Calculations on As2 Ba2 O7 [P$\bar{1}$] with r2SCAN yield a shear modulus G of 21 GPa and a tensile modulus of 55 GPa. With HSE06, we obtain for wurtzite-stannite Cu2CdGeS4 [Pmn21] a ΔE$_f$ of -0.54 eV per atom. With r2SCAN, we obtain for Na3 O4 Pd2 [Cmcm] a ρ of 4.52 g/cm^3, a decomposition energy (negative if stable) of 68 meV per atom and a cohesion energy of 3.64 eV per atom. Calculations on Sr4Cu3Mn2O4Se4 [Ibam] with r2SCAN yield a largest atom-resolved magnetic moment of 3.66 μB, a net magnetization of 0.00 T, a magnitude of the spin polarisation of the Fermi-level density of states of 0.00 % and a ferromagnetic stabilization energy relative to the lowest competing magnetic order of -4 meV per magnetic atom. Experiment gives Sr2MnO2Cu1.5Se2 (alloy, I4/mmm) an ordered moment of 4.1 μB (for Mn, powder neutron diffraction).